IrCo₃Ni₄Ge₄ in P3m1, No. 156 by DFT (r2SCAN) -> formation enthalpy -0.10 eV/atom
MgAl₂Se₄ in R3̄m, No. 166 by DFT (LDA) (remark: doubtful: it includes the strain energy of another functional's geometry) -> formation enthalpy -0.94 eV/atom
Pb₅SSe₄ in Immm, No. 71 by DFT (r2SCAN) -> formation enthalpy -0.68 eV/atom
HgGaTe₂ in I4/mcm, No. 140 by optB86b-vdW -> formation enthalpy -0.11 eV/atom
Li₃CuCl₆ in R3, No. 146 by DFT (r2SCAN) -> formation enthalpy -1.42 eV/atom
La₂InO₂ in I4/mmm, No. 139 by DFT (PBEsol) -> formation enthalpy -2.47 eV/atom
Li2SrGeSe4 in I-42m by hybrid DFT (HSE06) -> formation enthalpy -1.27 eV/atom
ZrScRu₇ in Cm, No. 8 by WC (remark: doubtful: it includes the strain energy of another functional's geometry) -> formation enthalpy -0.08 eV/atom
Hf₄NbWN₆ in Amm2, No. 38 by rMS-RPBEl (remark: doubtful: it includes the strain energy of another functional's geometry) -> formation enthalpy -1.20 eV/atom
Ag₂ZnGeTe₄ in I4̄2m, No. 121 by hybrid DFT (HSE06) (remark: doubtful: it includes the strain energy of another functional's geometry) -> formation enthalpy -0.25 eV/atom
IrNi₆Cu in P4/mmm, No. 123 by hybrid DFT (HSE06) -> formation enthalpy -0.01 eV/atom
Zr4C3P in R-3m by WC (remark: doubtful: it includes the strain energy of another functional's geometry) -> formation enthalpy -1.10 eV/atom
Ga₇P₆Sb in Cm, No. 8 by BEEF-vdW (remark: doubtful: it includes the strain energy of another functional's geometry) -> formation enthalpy -0.35 eV/atom
Bi₂Se₃O₁₀ in C2/c, No. 15 by DFT (PBEsol) -> formation enthalpy -1.03 eV/atom
ZnSe in P6₃/mmc, No. 194 by SevenNet-l3i5 (machine-learned potential) -> formation enthalpy -0.41 eV/atom; vs lab value: ZnSe (F-43m): formation enthalpy -163 kJ/mol (298 K)
AuSn in R3̄m, No. 166 by PET-MAD-S 1.6 (machine-learned potential) -> formation enthalpy -0.05 eV/atom; vs lab value: AuSn (hexagonal, P63/mmc): formation enthalpy -30.5 kJ/mol, or -0.158 eV/atom (298 K)
Mo4Mn5CrCo2 in C2/m by DFT (LDA) (remark: doubtful: it includes the strain energy of another functional's geometry) -> formation enthalpy -0.09 eV/atom
CdGaPTe in R3m, No. 160 by hybrid DFT (HSE06) (remark: doubtful: it includes the strain energy of another functional's geometry) -> formation enthalpy -0.34 eV/atom
Zr₃S₄SeTe in P3m1, No. 156 by r2SCAN-L (remark: doubtful: it includes the strain energy of another functional's geometry) -> formation enthalpy -1.57 eV/atom
TeS2 in P-3m1 by PET-OMat-S (machine-learned potential) (remark: doubtful: it includes the strain energy of another functional's geometry) -> formation enthalpy 0.10 eV/atom
CsHgSbCl6 in P312 by hybrid DFT (HSE06) -> formation enthalpy -1.10 eV/atom
Co₅Ni₄ in I4/mmm, No. 139 by OFR2 (remark: doubtful: it includes the strain energy of another functional's geometry) -> formation enthalpy 0.00 eV/atom
Ti₅Sn in Cmmm, No. 65 by DFT (LDA) (remark: doubtful: it includes the strain energy of another functional's geometry) -> formation enthalpy -0.20 eV/atom
Mg₂HgZnSeTe₃ in Pmm2, No. 25 by DFT (LDA) -> formation enthalpy -0.60 eV/atom
Zr₂CuAu₃ in P4mm, No. 99 by MACE-MPA-0 (machine-learned potential) -> formation enthalpy -0.47 eV/atom
K₂MgZrSe₃S in C2/m, No. 12, ordered, space group C2/m, 44% unlike pairs by DFT (PBEsol) -> formation enthalpy -1.36 eV/atom
LuPO4 in I41/a by DFT (PBEsol) -> formation enthalpy -3.03 eV/atom; vs lab value: LuPO4 (I41/amd): formation enthalpy -3.378 eV/atom (powder, 298.15 K, oxide-melt solution calorimetry)
Lu₃S₄ in C2/m, No. 12 by DFT (r2SCAN) -> formation enthalpy -2.30 eV/atom
Y₄SnPTe₂ in P2/m, No. 10 by DFT (r2SCAN) (remark: doubtful: it includes the strain energy of another functional's geometry) -> formation enthalpy -1.52 eV/atom
Ba₂SrAl₂SnO₉ in P3̄m1, No. 164 by DFT (PBEsol) -> formation enthalpy -2.56 eV/atom
MgPd₆Ga in P4/mmm, No. 123 by hybrid DFT (HSE06) -> formation enthalpy -0.59 eV/atom
Ba₂Hf₂ZrO₈ in C2/m, No. 12 by DFT (LDA) (remark: doubtful: it includes the strain energy of another functional's geometry) -> formation enthalpy -3.66 eV/atom